PBE+U run on Co2 F8 K3 Na1 (#164) finished: total magnetic moment per atom = 0.43 μB per atom
SevenNet-l3i5 (machine-learned potential) run on O8 Si3 Ti1 (#156), (10-10) biaxial strain, ε = +4.5% finished: strain-induced change in total energy = 42.58 meV/atom, mean in-plane normal stress in the tension-positive convention = 8.009 GPa
PBEsol run on rock-salt ZnO (#225), +1% biaxial (001) strain at constant perpendicular cell length finished: strain-induced change in total energy = 2.154 meV/atom, mean in-plane normal stress in the tension-positive convention = 3.814 GPa
HSE06@PBE run on Bi1 Cs4 F12 Ta1 (#164) finished: calculated minimum direct energy gap = 4.668 eV
LDA run on Al2 S1 Se1 (#160), at 3 GPa finished: directionally averaged hole effective mass (harmonic mean) = 0.387 mₑ
PET-OMat-S (machine-learned potential) run on Ta1 W4 (#12) finished: E_form = -0.06 eV per atom
PET-MAD-S 1.6 (machine-learned potential) run on In1 N8 Sc3 Y4 (#10), ε_[001] = +1%, uniaxial finished: atomic volume = 13.2 Å³ per atom
PBEsol run on Ag1 Ga1 Mg1 Pt1 (#216) finished: E_form = -0.35 eV per atom
PW91 run on RhGe (Pm-3m), +2.25% shear strain between [110] and [001] finished: calculated Eg = 0.00 eV [expt.: unstrained RhGe (P213): band gap = 0 eV (metallic, no gap)]
PBE run on O4 Ti1 V1 (#7), (001) biaxial strain, ε = +1.5% finished: density of states within about 0.4 eV of the Fermi energy = 0.333 states/eV per atom, spin polarization ratio near the Fermi energy = 89.64 %, highest spin magnetic moment among all atomic sites = 0.973 μB, strain-induced change in total energy = 3.718 meV/atom, mean in-plane normal stress in the tension-positive convention = 4.078 GPa
LDA run on In3NAsSb (P3m1), -0.8% biaxial strain in the (0001) plane finished: calculated Eg = 0.00 eV
HSE06@PBE run on Al1 Ga2 In1 Se4 (#156), +2% biaxial (0001) strain at constant perpendicular cell length finished: calculated Eg = 1.18 eV
PBE run on Bi2AlFeO6 (Amm2) finished: highest spin magnetic moment among all atomic sites = 3.901 μB
PBEsol run on As3 P1 Ta2 (#8) finished: lattice parameter along the a axis = 9.204 angstrom, lattice parameter b = 3.332 angstrom, lattice parameter c = 7.697 angstrom, volumetric mass density = 9.957 g/cm³, average nearest-neighbour interatomic distance = 2.565 angstrom, β (conventional cell) = 119.2 °
PBE+D3(BJ) run on SrAl4 (I4/mmm) (remark: doubtful) finished: density of states within about 0.2 eV of the Fermi energy = 0.235 states/eV per atom
PET-OMAD-S (machine-learned potential) run on Sn3C2Ge (I-4m2), +1% uniaxial strain along [110] finished: strain-induced change in total energy = 0.610 meV/atom, longitudinal stress in uniaxial tension (+) or compression (−) = 0.999 GPa
PBEsol run on CrW3C2N2 (Fmm2), -1.2% biaxial strain in the (001) plane finished: lattice parameter along the a axis = 5.476 angstrom, lattice parameter b = 5.598 angstrom, lattice parameter c = 9.921 angstrom, volumetric mass density = 14.32 g/cm³, average nearest-neighbour interatomic distance = 2.116 angstrom, d_min(N–first shell) = 2.129 angstrom
PBEsol run on Al4 As3 P1 (#215), ε_[001] = +1%, uniaxial (remark: without LO-TO splitting) finished: ω_max(Γ) = 394 cm^-1
PBE run on Ba3ZrPbSnO9 (Amm2) finished: E_form = -2.38 eV per atom
PBE+D3(BJ) run on Mo2 S7 Se1 W2 (#6), (001) biaxial strain, ε = -1% finished: directionally averaged hole effective mass (harmonic mean) = 0.766 mₑ, strain-induced change in total energy = 3.360 meV/atom, mean in-plane normal stress in the tension-positive convention = -2.909 GPa
r2SCAN+D3(BJ) run on Nb1 S2 (#194), lattice fixed to that of NbSe₂ finished: elastic stiffness c33 = 8.75 GPa, elastic stiffness c44 = 5.85 GPa, VRH Poisson's ratio = 0.193
LDA+U run on Ge1 Hf1 O8 Si2 (#10) finished: electron effective mass m* = 0.59 mₑ
HSEsol run on Be3 Cd1 O4 (#38), lattice fixed to that of Be₃CuO₄ finished: calculated minimum direct energy gap = 4.010 eV
PBEsol run on Hf3 O8 Ti1 (#21) finished: E_form = -3.51 eV per atom
RPBE run on C54 TiSi₂, at 16 GPa finished: density of states within about 0.2 eV of the Fermi energy = 0.339 states/eV per atom
PBE run on Se1 Zn1, +2% biaxial (111) strain at constant perpendicular cell length (remark: doubtful) finished: mean clamped-ion dielectric constant = 7.580, directionally averaged long-wavelength refractive index = 2.753 [expt.: unstrained Se1 Zn1 (F-43m): refractive index = 2.44 (at 2300 nm); unstrained Se1 Zn1 (cubic, F-43m): electronic permittivity = 5.9]
PBEsol run on Pb2SnTiO6 (Fm-3m), at 3 GPa finished: lattice parameter along the a axis = 7.948 angstrom, volumetric mass density = 8.956 g/cm³, average nearest-neighbour interatomic distance = 2.123 angstrom, d_min(Sn–first shell) = 2.035 angstrom, distance from tin to the furthest atom in its first coordination sphere = 2.035 angstrom, volume strain εV = -1.621 %
GW (G0W0 from PBE) run on C6 Ge1 Sn1 (#111) finished: calculated Eg = 1.44 eV
PBE run on Br3 Cl3 Cs2 Sr2 (#115) finished: volumetric mass density = 3.211 g/cm³, average nearest-neighbour interatomic distance = 3.156 angstrom, lattice parameter along the a axis = 5.885 angstrom, lattice parameter c = 11.75 angstrom, mean bond length between the Sr site and its 6 nearest neighbours = 2.941 angstrom
PBE run on MnFeNi6 (Cmmm) finished: density of states within about 0.4 eV of the Fermi energy = 0.811 states/eV per atom, spin polarization ratio near the Fermi energy = -20.35 %, highest spin magnetic moment among all atomic sites = 3.212 μB
PET-OMAD-S (machine-learned potential) run on Nb1 Se3 Ta1 (#11), ε_[010] = +3%, uniaxial finished: strain-induced change in total energy = 5.000 meV/atom, longitudinal stress in uniaxial tension (+) or compression (−) = 2.739 GPa
PBE run on antiperovskite Ti₃TlC finished: density of states within about 0.2 eV of the Fermi energy = 0.833 states/eV per atom